DFT results

Br2 Cu3 O6 Te2 (C2/m, no. 12) by r2SCAN+U+rVV10 -> volume 17.3 Å³/atom [lab value: volume 17.61 Å³/atom (diffraction)]
Cu4 Pt4 Rh1 (I4/mmm, no. 139) by r2SCAN -> volume 13.6 Å³/atom
As4 Ni3 Rh1 Y2 (P-4m2, no. 115) by r2SCAN -> volume 16.3 Å³/atom
Al1 C2 S1 Sc4 (P-6m2, no. 187) by r2SCAN -> volume 16.6 Å³/atom
Cl4 Fr1 (P21/c, no. 14) by r2SCAN+rVV10 -> volume 32.3 Å³/atom
Ag6 Au2 Sb1 (Immm, no. 71) by r2SCAN -> volume 18.3 Å³/atom
Ir1 Si1 Ti1 (Pnma, no. 62) by r2SCAN -> volume 14.5 Å³/atom
Au1 Cu5 (Amm2, no. 38) by r2SCAN -> volume 12.6 Å³/atom
Cu5InP (P4/mmm) by r2SCAN -> volume 13.7 Å³/atom
Co8 Mo1 (I4/mmm, no. 139) by r2SCAN -> volume 11.3 Å³/atom
Ga1 S9 Y5 (P-1, no. 2) by r2SCAN+rVV10 -> volume 25.3 Å³/atom
F5 O1 Ti1 Tl3 (P1, no. 1) by r2SCAN -> volume 18.3 Å³/atom
Ni2 Si4 Y3 (C2/m, no. 12) by r2SCAN -> volume 17.7 Å³/atom
Nb3V3N (Fd-3m) by r2SCAN -> volume 14.1 Å³/atom
RbGaI2 (R-3m) by r2SCAN+rVV10 -> volume 41.5 Å³/atom
B6 Gd1 Ni12 (R-3m, no. 166) by r2SCAN -> volume 9.9 Å³/atom
La1 Pd4 S2 (P42/mnm, no. 136) by r2SCAN -> volume 17.1 Å³/atom
MgFeRhPt (F-43m) by r2SCAN -> volume 14.3 Å³/atom
Rb2BiCo3F12 (C2/m) by r2SCAN+U -> volume 15.9 Å³/atom
Ni1 Se8 Ta8 (Pnma, no. 62) by r2SCAN -> volume 19.7 Å³/atom
Ce1 Mg1 N2 (Pnma, no. 62) by r2SCAN -> volume 13.1 Å³/atom
C2H5N3NaO4PS (P-1) by r2SCAN+rVV10 -> volume 11.1 Å³/atom [lab value: volume 12.25 Å³/atom (diffraction)]
YF3 (P63cm) by r2SCAN -> volume 11.5 Å³/atom [lab value: YF3 (Pnma): volume 11.96 Å³/atom (diffraction)]
La1 Sc1 Zn4 (P6/mmm, no. 191) by r2SCAN -> volume 20.1 Å³/atom